{"formula": "SnSiGe2", "sg": "P-4m2", "xc": "DFT-r2SCAN", "atomic volume [A^3/atom]": 24.8}
{"formula": "SnSSe", "sg": "P1", "xc": "DFT-PBEsol", "atomic volume [A^3/atom]": 29.0}
{"formula": "MgLa2TiO6", "sg": "P21/c", "xc": "DFT-PBEsol", "atomic volume [A^3/atom]": 12.1, "measured": "volume 12.10 Å³/atom (diffraction)"}
{"formula": "antifluorite Mg2Ge", "xc": "WC", "atomic volume [A^3/atom]": 21.8}
{"formula": "In6Al2SbAs7", "sg": "Amm2", "xc": "MACE-MPA-0 (machine-learned potential)", "atomic volume [A^3/atom]": 28.7}
{"formula": "vacancy-ordered double perovskite Cs2PtI6", "xc": "PET-MAD-S 1.6 (machine-learned potential)", "atomic volume [A^3/atom]": 42.4, "measured": "volume 38.59 Å³/atom (diffraction)"}
{"formula": "SnGe5", "sg": "P3m1", "xc": "DFT-PBE", "atomic volume [A^3/atom]": 26.0}
{"formula": "Sc3AlGa2N6", "sg": "C2/m", "xc": "DFT-PBE", "atomic volume [A^3/atom]": 10.4}
{"formula": "B27-TiB", "xc": "DFT-PBE", "atomic volume [A^3/atom]": 10.7, "measured": "volume 10.67 Å³/atom (diffraction)"}
{"formula": "PbGe", "sg": "F-43m", "xc": "DFT-PBE", "atomic volume [A^3/atom]": 33.2}
{"formula": "vacancy-ordered double perovskite Cs2WCl6", "sg": "Fm-3m", "xc": "DFT-r2SCAN", "atomic volume [A^3/atom]": 30.2, "measured": "volume 29.87 Å³/atom (293 K, diffraction)"}
{"formula": "SiGe", "sg": "P21", "xc": "Tersoff (force field)", "atomic volume [A^3/atom]": 19.8}
{"formula": "BaSrCd2", "sg": "Fm-3m", "xc": "DFT-PBE", "atomic volume [A^3/atom]": 36.3}
{"formula": "SnCuO2", "sg": "Cm", "xc": "DFT (LDA)", "atomic volume [A^3/atom]": 13.7}
{"formula": "HgZnSnSeS3", "sg": "P1", "xc": "DFT-PBEsol", "atomic volume [A^3/atom]": 24.5}
{"formula": "Ta4SiC3", "sg": "Pm-3m", "xc": "DFT-PBE", "atomic volume [A^3/atom]": 12.7}
{"formula": "YAu4In", "sg": "F-43m", "xc": "DFT (LDA)", "remark": "doubtful", "atomic volume [A^3/atom]": 19.4}
{"formula": "ZnTiO3", "sg": "Pna21", "xc": "MACE-MPA-0 (machine-learned potential)", "atomic volume [A^3/atom]": 10.4}
{"formula": "HfSnGe2O8", "sg": "Cm", "xc": "DFT-PBE", "atomic volume [A^3/atom]": 12.5}
{"formula": "Ge2Si", "sg": "I4/mmm", "xc": "DFT (LDA)", "atomic volume [A^3/atom]": 17.0}
{"formula": "Al2AsSb", "sg": "P-4m2", "xc": "DFT-PBEsol", "atomic volume [A^3/atom]": 25.9}
{"formula": "Zn3GeO4", "sg": "R3m", "xc": "SevenNet-0 (machine-learned potential)", "atomic volume [A^3/atom]": 12.8}
{"formula": "BaIr2P2", "sg": "I4/mmm", "xc": "PET-OMAD-S (machine-learned potential)", "atomic volume [A^3/atom]": 19.5, "measured": "volume 19.58 Å³/atom (diffraction)"}
{"formula": "Al3GaSb2Bi2", "sg": "C2", "xc": "PET-OMat-S+D3(BJ) (machine-learned potential)", "atomic volume [A^3/atom]": 30.6}